{"compound": "Zn₂SrAs₂", "space_group": "P3̄m1", "system": "element: Sr", "method": "r2SCAN, harmonic", "lowest optical phonon frequency ω_opt(Γ) in r2SCAN (< 0 if imaginary) [cm⁻¹]": 66, "ω_max(Γ) (r2SCAN, no LO-TO splitting) [cm⁻¹]": 193, "r2SCAN minimum phonon frequency ω_min over cell-doubling modes (< 0 if imaginary) [cm⁻¹]": 37, "r2SCAN imaginary soft-mode frequency (most negative value, 0 if none) [cm⁻¹]": 0, "maximum phonon frequency (r2SCAN) [cm⁻¹]": 228, "avg. phonon freq. (DFT, r2SCAN) [cm⁻¹]": 138}
{"compound": "cubic CsSnCl3", "space_group": "Pm-3m", "method": "DFT (r2SCAN)", "volume [Å^3/atom]": 34, "expt.": "volume 33.35 Å³/atom (diffraction)"}
{"compound": "ScTiC2", "space_group": "R-3m", "system": "wavelength: 633, thickness: 10", "method": "DFT-PBEsol", "minimum plasma energy over polarizations [eV]": 5.59, "intermediate-to-maximum principal plasma frequency ratio": 1, "reflectance at 633 nm [%]": 53, "quasi-static Q_LSPR (−ε_1/ε_2) at 633 nm": 0.30, "lightness L*": 76, "colour coordinate a*": 1}
{"compound": "LuZr2Be3B3", "space_group": "P-6m2", "method": "DFT (r2SCAN)", "DOS(E_F) [per eV per atom]": 0.427}
{"compound": "tetragonal SrSnO3", "space_group": "I4/mcm", "method": "hybrid DFT (HSE06)", "calculated bandgap energy [eV]": 3.5, "expt.": "SrSnO3 (orthorhombic perovskite, Pnma): band gap 4.27 eV (indirect)"}
{"compound": "KAg2Sn2", "space_group": "I4/mmm", "method": "DFT-PBEsol", "density [g cm⁻³]": 6.26, "DOS(E_F) [per eV per atom]": 0.49}
{"compound": "Y₂CS", "space_group": "R3̄m", "method": "DFT (r2SCAN)", "remark": "without LO-TO splitting", "highest Γ-point phonon frequency [cm⁻¹]": 477}
{"compound": "MgSrH₄", "space_group": "Cmc2₁", "method": "hybrid DFT (HSE06)", "calculated direct gap E_g^dir [eV]": 4.21}
{"compound": "Li₂PoO₃", "space_group": "C2/c", "method": "DFT (r2SCAN)", "volume [Å^3/atom]": 12}
{"compound": "Bi₂Te₂Se", "space_group": "P3̄m1", "method": "r2SCAN with spin-orbit coupling", "E_g (r2SCAN+SOC) [eV]": 0.21}
{"compound": "Na₂Sm₃O₁₀B₃", "space_group": "Cm", "method": "DFT (r2SCAN)", "volume [Å^3/atom]": 13}
{"compound": "BiLaO₂Te", "space_group": "P4/nmm", "method": "r2SCAN+rVV10", "density [g cm⁻³]": 8.04, "energy relative to the most stable decomposition products [meV per atom]": 22, "E_coh per atom [eV per atom]": 5.17}